Formula  Symmetry  Case  Method  Remark  Result  lab value
ScInO₃  P6₃/mmc, No. 194  -1% biaxial strain parallel to (0001)  DFT (PBEsol)  -  a-axis lattice constant 3.391 Å; unit-cell edge length c 12.60 Å; calculated density 5.500 g/cm3; mean nearest-neighbour distance 2.071 Å; smallest first-neighbour distance of indium 2.216 Å; d_max from In to its first coordination shell 2.216 Å  -
Bi₃SbTe₆  Pm, No. 6  +1.5% biaxial strain parallel to (001)  GFN1-xTB (tight binding)  -  atomic volume 31 Å^3/atom  -
MgS  P6₃mc, No. 186  -  DFT (PBEsol)  -  wavenumber of the lowest-lying optical phonon at the Brillouin zone centre (negative if imaginary) 33.88 cm-1; mean high-frequency relative permittivity 4.143; orientationally averaged refractive index in the long-wavelength limit 2.035; birefringence Δn (ne − no) 0.007  MgS (Fm-3m): refractive index 2.271 (at 589 nm, 298 K); MgS (rock-salt, Fm-3m): electronic permittivity 5.11
Cu2O  Pn-3m  +2.4% biaxial strain in the (110) plane  GW (G0W0@LDA)  -  computed energy band gap 1.3 eV  unstrained Cu2O (Pn-3m): band gap 2.2 eV (0 K)
In₆PAs₃Sb₂  P3m1, No. 156  +2.4% biaxial strain parallel to (0001)  r2SCAN meta-GGA  -  near-Fermi-level density of states (DOS, window half-width ≈ 0.4 eV) 0.446 states/eV per atom; total energy per atom referenced to zero strain 8.001 meV atom⁻¹; average of the two in-plane principal stresses (tension taken as positive) 2.075 GPa  -
ordered Sc₀.₅In₀.₅N  R3̄m, No. 166  -  r2SCAN meta-GGA  -  hole effective mass mh* harmonically averaged over directions 0.433 m0  -
AlScCu₂O₄  P3̄m1, No. 164  -  r2SCAN meta-GGA  without LO-TO splitting  ω_max(Γ) 771 cm-1  -
BiNi₅O₈  R3̄m, No. 166  -  r2SCAN meta-GGA  -  total magnetic moment per atom 0.1 Bohr magnetons per atom  -
Cu₃InO₂  R3̄m, No. 166  +2.4% biaxial strain parallel to (0001)  CHGNet 0.3.0 (machine-learned potential)  -  total energy per atom referenced to zero strain 3.147 meV atom⁻¹; average of the two in-plane principal stresses (tension taken as positive) 1.388 GPa  -
hexagonal ReB₂  -  -  PW91  -  atomic volume 9 Å^3/atom  volume 9.08 Å³/atom (diffraction)
ordered TiNiGe₀.₅Si₀.₅  P2₁/m, No. 11  biaxially strained by +1% in the (010) plane, cell otherwise fixed  PET-OMat-S (machine-learned potential)  -  total energy per atom referenced to zero strain 2.916 meV atom⁻¹; average of the two in-plane principal stresses (tension taken as positive) 3.373 GPa  -
MoSeTe  -  sheet, in-plane εxx = εyy = -1.5%  DFT (PBE)  doubtful  near-Fermi-level density of states (DOS, window half-width ≈ 0.2 eV) 0.184 states/eV per atom  -